Experimentally, unstrained CdSnAs2 (chalcopyrite, I-42d) has a band gap of 0.26 eV (0 K). chalcopyrite CdSnAs₂ (+3% uniaxial strain along [110]) was studied in HISS, where its theoretical electronic band gap equals 0.52 eV.
cubic Ba₃AlO (Pm-3m, #221) was studied in LDA, where its compression modulus equals 40 GPa.
theta-Al₂O₃ (+1.6% uniaxial strain along [100]) was studied in GGA-PBEsol, where its strain energy per atom equals 1.305 meV per atom and its uniaxial stress (+ tensile, − compressive) equals 3.024 GPa.
tetragonal MgBeZn₂O₄ (I-42m, #121) was studied in GGA-PBEsol, where its wavenumber of the lowest-lying optical phonon at the Brillouin zone centre (negative if imaginary) equals 163.7 cm-1.
rhombohedral Zr₂WV₃ (R-3m, #166) was studied in GGA-PBEsol, where its compression modulus equals 171 GPa.
Experiment gives WS2 (R3m) a volume of 17.74 Å³/atom (diffraction). 3R-WS₂ (R3m, #160) was studied in r2SCAN+rVV10, where its mean atomic volume equals 18.1 Å^3/atom.
tetragonal AgFeSb (P4/nmm, #129) was studied in r2SCAN-L (remark: doubtful: it includes the strain energy of another functional's geometry), where its formation energy per atom equals 0.13 eV atom⁻¹.
Within r²SCAN, monoclinic Hg₃SSeTe (Cm, #8) is found to have a mean atomic volume of 30.2 Å^3/atom.
Within B3LYP, half-Heusler YPdSb (-1.2% biaxial strain in the (001) plane) is found to have a theoretical minimum direct band gap of 1.706 eV.
YBi3O4Se2 (Amm2) (+1% biaxial strain in the (001) plane) was studied in GGA-PBEsol, where its static ε_r equals 93.8.
orthorhombic Sr₄SiGeO₈ (F222, #22) was studied in r2SCAN+D3(BJ), where its theoretical electronic band gap equals 4.36 eV.
Within r²SCAN, orthorhombic CaCd₃O₄ (Pmmm, #47) is found to have a mean atomic volume of 13.2 Å^3/atom.
Within r²SCAN, cubic AuZnGe (F-43m, #216) (remark: without LO-TO splitting) is found to have a highest phonon wavenumber at q = 0 (without LO–TO splitting) of 153 cm-1.
TiVC2 (P-6m2) was studied in r²SCAN, where its N(E) within ~0.2 eV of E_F equals 0.342 states/eV per atom and its mean Fermi velocity ⟨v_F⟩ equals 4.518 10⁵ m/s.
tetragonal K₂CdSiSe₄ (I-42m, #121) was studied in GGA-PBEsol, where its CBM effective mass equals 0.22 m_0.
Within r²SCAN, tetragonal CaSiN₂ (I-42d, #122) is found to have a m_h* (harmonic average over directions) of 1.313 m_0.
Ga5Al2P3Sb4 (R3m) was studied in HSE12s+SOC, where its mean atomic volume equals 25.1 Å^3/atom.
Within HSE, rhombohedral Ba₂TiSnS₆ (R-3, #148) is found to have a theoretical electronic band gap of 0.94 eV.
Within HSE, VPd6In (P4/mmm) is found to have a net magnetization of 0.13 μB per atom.
orthorhombic Sr₂Zn₃O₅ (Immm, #71) was studied in rigid-ion Morse (force field), where its wavenumber of the lowest-lying optical phonon at the Brillouin zone centre (negative if imaginary) equals 70.30 cm-1.
Within GGA-PBEsol, Sr8Co3Ru (Pm-3m) is found to have a wavenumber of the lowest-lying optical phonon at the Brillouin zone centre (negative if imaginary) of -43.63 cm-1.
orthorhombic Ba₂HfTiRh₂P₄ (C222, #21) was studied in vdW-DF, where its mean atomic volume equals 22.6 Å^3/atom.
rhombohedral LaScS₂ (R-3m, #166) (on the lattice of LaYS2) was studied in r²SCAN, where its room-temperature resistivity equals 38.9 μΩ·cm.
monoclinic In₂PSb (Cm, #8) was studied in SevenNet-l3i5 (machine-learned potential), where its compression modulus equals 45 GPa.
Within LDA, trigonal SnGeSi₄ (P3m1, #156) (+1.6% uniaxial strain along [0001]) is found to have a N(E) within ~0.4 eV of E_F of 0.094 states/eV per atom, a strain energy per atom of 2.766 meV per atom and a uniaxial stress (+ tensile, − compressive) of 2.471 GPa.
As measured, unstrained BAsO4 (tetragonal, I-4) has a refractive index of 1.68 (at 589 nm). Within r²SCAN, cubic BAsO₄ (F-43m, #216) (on the lattice of BNbO4) is found to have a direction-averaged optical dielectric constant of 2.709, a n_∞ (orientational average) of 1.646 and a birefringence n_∥ − n_⊥ relative to the optic axis of 0.000.
PbMgC2O6 (R-3) was studied in GGA-PBEsol (remark: without LO-TO splitting), where its highest phonon wavenumber at q = 0 (without LO–TO splitting) equals 1424 cm-1.
triclinic Zn₃CdP₈ (P1, #1) was studied in r²SCAN, where its mean nearest-neighbour (NN) distance of zinc for a coordination number of 4 equals 2.392 angstrom.
rhombohedral GaBP₂ (R3m, #160) (+3% biaxial strain in the (0001) plane, other dimensions held) was studied in r²SCAN, where its strain energy per atom equals 22.41 meV per atom and its average in-plane stress (σ_xx + σ_yy)/2 (tensile > 0) equals 7.123 GPa.
Ti4Ag3Hg (I4/mmm) was studied in r²SCAN, where its formation energy per atom equals 0.07 eV atom⁻¹.
Within MACE-MPA-0 (machine-learned potential), tetragonal WFe₂Ni (P4/mmm, #123) (at 2.5 GPa) (remark: without LO-TO splitting) is found to have a highest phonon wavenumber at q = 0 (without LO–TO splitting) of 257 cm-1.
Within rigid-ion Morse (force field), CaTi2O5 (C2) is found to have a wavenumber of the lowest-lying optical phonon at the Brillouin zone centre (negative if imaginary) of 17.42 cm-1.